Simulation summary

With GGA-PBEsol, we obtain for monoclinic VCrNi₁₀ (C2/m, #12) a ΔE_f of -0.09 eV atom⁻¹. Calculations on tetragonal CuInCl₄ (I4̄, #82) with vdW-DF-cx (remark: without LO-TO splitting) yield a highest Γ-point phonon frequency of 300 cm-1. Calculations on tetragonal ZnSb₂ (I4₁22, #98) (using the CdSb₂ cell parameters) with HSE yield a calculated bandgap of 0.00 eV. With GGA-PBEsol, we obtain for In2GaAl2P5 (I-4m2) (+2.25% shear strain between [110] and [001]) a static dielectric constant κ of 12.3. With ωB97X, we obtain for tetragonal ordered Ga₀.₂₅Al₀.₇₅N (P4̄m2, #115) (+2% biaxial strain parallel to (100), zero out-of-plane strain) a calculated bandgap of 9.47 eV. When Ga0.25Al0.75N (alloy, P63mc) is measured, the band gap is 5.2 eV (film, doped, 295 K, photoluminescence). Calculations on tetragonal SrRu₂GeAs (I4mm, #107) with DFT-LDA yield an average DOS within approximately ±0.4 eV of the Fermi level of 0.483 states/eV per atom. Calculations on BiAsO4 (I41/a) (-0.5% biaxial strain in the (110) plane) with r²SCAN0 yield a calculated bandgap of 5.43 eV. Calculations on B2 PdCu with PET-OMAD-S (machine-learned potential) (remark: without LO-TO splitting) yield a highest Γ-point phonon frequency of 220 cm-1. Calculations on ThO2 (Fm-3m) with r²SCAN yield an atomic volume of 14.7 Å^3/atom. Experiment gives it a volume of 14.63 Å³/atom (diffraction). With HSE, we obtain for hexagonal MgIn₂ (P6̄2m, #189) a calculated bandgap of 0.00 eV. Calculations on orthorhombic GaAl₃P₃Sb (Pmm2, #25) with WC (remark: doubtful) yield an average electron effective mass of 0.30 m_e. Calculations on tetragonal Al₃P₂As (I4̄m2, #119) with GW (G0W0 from PBE) yield a calculated bandgap of 2.20 eV. With PET-MAD-S 1.6+D3(BJ) (machine-learned potential), we obtain for monoclinic LaY₂F₃At₆ (Cm, #8) a ΔE_f of -2.47 eV atom⁻¹. With GGA-PBEsol, we obtain for tetragonal Mo₂Al₃ (P4/m, #83) an elastic stiffness constant C33 of 238.5 GPa, an elastic stiffness constant C44 of 117.9 GPa, a Voigt-Reuss-Hill Poisson ratio ν_VRH of 0.274, a polycrystalline longitudinal sound velocity of 6.786 km/s, an isotropic aggregate V_S of 3.786 km/s and a Debye temperature from elastic constants of 509.4 K. Calculations on monoclinic PbSn₂ZnSe₂S₂ (Cm, #8) with r²SCAN yield an average electron effective mass of 0.42 m_e. Calculations on cubic Co₃PtMn₄ (Im3̄m, #229) with HSE (remark: doubtful) yield an atomic volume of 14.4 Å^3/atom. With r²SCAN, we obtain for InAlB2SbP3 (Pmm2) an atomic volume of 18.6 Å^3/atom. Calculations on rhombohedral ordered Mg₀.₅Cd₀.₅S (R3m, #160) (uniaxial strain ε = +0.5% along [0001]) with r²SCAN yield a calculated bandgap of 2.40 eV. Calculations on orthorhombic CoSi (cobalt monosilicide) (Pnma, #62) (uniaxial strain ε = +0.5% along [010]) with SevenNet-0 (machine-learned potential) yield an atomic volume of 11.8 Å^3/atom. With GGA-PBEsol, we obtain for 15R-silicon carbide a calculated smallest direct gap of 3.144 eV. In the lab, SiC (3C, F-43m) shows a smallest direct gap of 5.8 eV (X5v-X1c critical point transition, assigned with band calculation, reflectivity). Calculations on trigonal Ti₂Nb₄C₃ (P3̄m1, #164) with r²SCAN yield an a of 3.102 Å, a unit cell dimension c of 14.85 Å, a ρ_calc of 6.754 g/cm3 and a mean nearest-neighbour (NN) spacing of 2.170 Å. With r²SCAN, we obtain for tetragonal CaCuIn₅ (P4/mmm, #123) an atomic volume of 23.6 Å^3/atom. With PET-MAD-S 1.6 (machine-learned potential), we obtain for Mg2TeF2 (I4/mmm) a modulus of rigidity (Hill average) of 28.74 GPa, an E_Hill of 75.42 GPa, an elastic stiffness constant C11 of 172.5 GPa, an elastic stiffness constant C12 of 23.63 GPa, an elastic stiffness constant C13 of 18.33 GPa and an elastic stiffness constant C33 of 140.4 GPa. Calculations on monoclinic Pt₂Pd₂Te₆SeS (Cm, #8) with r²SCAN+D3(BJ) yield an atomic volume of 23.0 Å^3/atom.